DFT results

With rev-vdW-DF2, we obtain for the (010) surface of La2PdGe2 [C2/m] (4.4 Å film) a vacuum work function of 2.8 eV.

With r2SCAN, we obtain for S-site As (As_S) (next to 2 Cd and 2 Zn) in ordered Cd₀.₂₅Zn₀.₇₅S [P4̄m2] (doped with 12.5% arsenic) (remark: doubtful) a net spin magnetization integrated over the cell of 0.354 μ_B and a maximum local spin moment of 0.118 μ_B.

With r²SCAN+rVV10, we obtain for the (112̄0) face of CrMoCN [P3̄m1] (5.5 Å thin film) (remark: doubtful) a total magnetic moment per atom of 0.2 μ_B/atom.

Calculations on As-site Sn (Sn_As) (site 2 of 3) in Ca₂TiNi₃As₄ [C222] (1 of 12 replaced) with HSE06 yield a substitution energy E_sub of 0.9 eV.

With r2SCAN, we obtain for the (1 1 0) face of Rh₈Al [I4/mmm] (17.0 Å thin film) a surface energy σ of 2.4 J/m^2.

With PBEsol, we obtain for Ga4AlP5 [R3m] a ΔH_f of -0.4 eV per atom.

Calculations on SnPb₅S₃Te₂Se [Cm] with mBJ (remark: doubtful) yield an electron effective mass of 0.21 mₑ.

Calculations on CrB-type niobium monoboride [Cmcm] with optB88-vdW yield a calculated band gap of 0.0 eV. As measured, NbB (Cmcm) has a band gap of 0 eV (a metal, no gap).